formula & space group & case & expt. & theory & remark & result \\
\hline
Ge$_5$Si$_3$ & No. 6 & - & - & DFT-PBEsol & - & formation energy from the elements 0.03 eV atom⁻¹ \\
VCu3 & Fm-3m & - & - & DFT-r2SCAN & without LO-TO splitting & highest Γ-point phonon frequency 265 cm^-1 \\
Sr$_3$CaMg$_2$ & No. 123 & - & - & PET-OMAD-S (machine-learned potential) & - & V/N 38.9 Å³/atom \\
Pt8Ni2ZnHg & I4/mmm & - & - & DFT-HSE06 & - & average DOS within approximately ±0.4 eV of the Fermi level 0.401 states/eV per atom; spin polarisation near the Fermi level -13.66 %; maximum site-projected spin moment 1.359 μ_B; E$_{mix}$ (ref. Pt$_4$NiZn and Pt$_4$NiHg, both P4/mmm) 9.599 meV/atom \\
Sc$_4$Zr$_2$In$_2$ON & No. 139 & - & - & DFT-PBEsol & - & V/N 17.3 Å³/atom \\
FeSi & Pm-3m & - & - & TPSS & doubtful: the average over energy may be far from the value at the Fermi level itself, and can even change the other way & average DOS within approximately ±0.2 eV of the Fermi level 0.305 states/eV per atom \\
AlSBr & No. 12 & - & - & BEEF-vdW & without LO-TO splitting & highest Γ-point phonon frequency 493 cm^-1 \\
Zr$_3$Se$_4$Te$_2$ & No. 164 & - & - & optB88-vdW & - & V/N 27.6 Å³/atom \\
BaPdInAl & No. 160 & - & - & DFT-r2SCAN & - & room-temperature resistivity 58.2 micro-ohm cm \\
Sr$_3$Ga$_3$Ge$_2$SbO$_{14}$ & No. 150 & -1.5% equibiaxial strain in (0001) & - & DFT-r2SCAN & without LO-TO splitting & highest Γ-point phonon frequency 847 cm^-1 \\
V & Im-3m & - & volume 13.86 Å³/atom (diffraction) & AM05 & - & V/N 12.9 Å³/atom \\
GeSiC & No. 8 & - & - & DFT-r2SCAN & - & average DOS within approximately ±0.2 eV of the Fermi level 0.092 states/eV per atom \\
Sr2AgAuAsPO8 & Amm2 & - & - & r²SCAN+D3(BJ) & - & formation energy from the elements -2.02 eV atom⁻¹ \\
CdPb$_4$S$_2$Se$_3$ & No. 44 & - & - & DFT-HSE06 & - & formation energy from the elements -0.44 eV atom⁻¹ \\
Ag$_7$Sn & No. 225 & +0.5% equibiaxial strain in (111) & - & GFN1-xTB (tight binding) & - & V/N 18.3 Å³/atom \\
Mg$_2$GeO$_4$ & No. 70 & - & Mg2GeO4 (olivine, Pnma): density 4.029 g/cm³ (single crystal, 298 K) & DFT-r2SCAN & - & density ρ 3.970 g/cc; average nearest-neighbor distance 1.824 Å; unit-cell parameter a 5.989 Å; b lattice parameter 9.597 Å; unit cell dimension c 10.78 Å; shortest Mg–X distance (X any atom) 1.991 Å \\
TaNiCoCu3 & R3m & - & - & MACE-MPA-0 (machine-learned potential) & - & V/N 12.4 Å³/atom \\
Ti3MoRu2 & P4/mmm & - & - & DFT-r2SCAN & - & lowest zone-center optical phonon frequency (negative if imaginary) 105.9 cm^-1 \\
CsCl-type ZnMn & - & at the lattice parameters of TaMn & unstrained Mn0.50Zn0.50 (alloy, β1, CsCl type, Pm-3m): ordered moment 3.4 μB (for Mn, canted, total Mn moment, neutron diffraction) & vdW-DF & - & average DOS within approximately ±0.2 eV of the Fermi level 0.779 states/eV per atom; mean magnitude of the group velocity on the Fermi surface 3.391 10⁵ m/s; spin polarisation near the Fermi level -36.13 %; maximum site-projected spin moment 3.335 μ_B \\
Au3Ge & Pm-3m & - & - & DFT-PBEsol & - & lowest zone-center optical phonon frequency (negative if imaginary) 48.55 cm^-1 \\
1T-HfSe$_2$ & No. 164 & applied [1$\bar{1}$00]–[0001] shear of +1.5% & - & r²SCAN+D3(BJ) & without LO-TO splitting & highest Γ-point phonon frequency 222 cm^-1 \\
Mg$_6$SiAl & No. 123 & - & - & DFT-HSE06 & - & calculated band gap 0.00 eV \\
ZrTe2S6 & C2/m & -3% biaxial strain in the (001) plane, other dimensions held & - & rVV10 & - & lowest zone-center optical phonon frequency (negative if imaginary) 43.80 cm^-1 \\
Hf$_2$SnS$_2$Se$_4$ & No. 156 & +1.5% equibiaxial strain in (0001) & - & r²SCAN+D3(BJ) & - & perpendicular strain ε$_⊥$ along the (0001) normal -0.830 % \\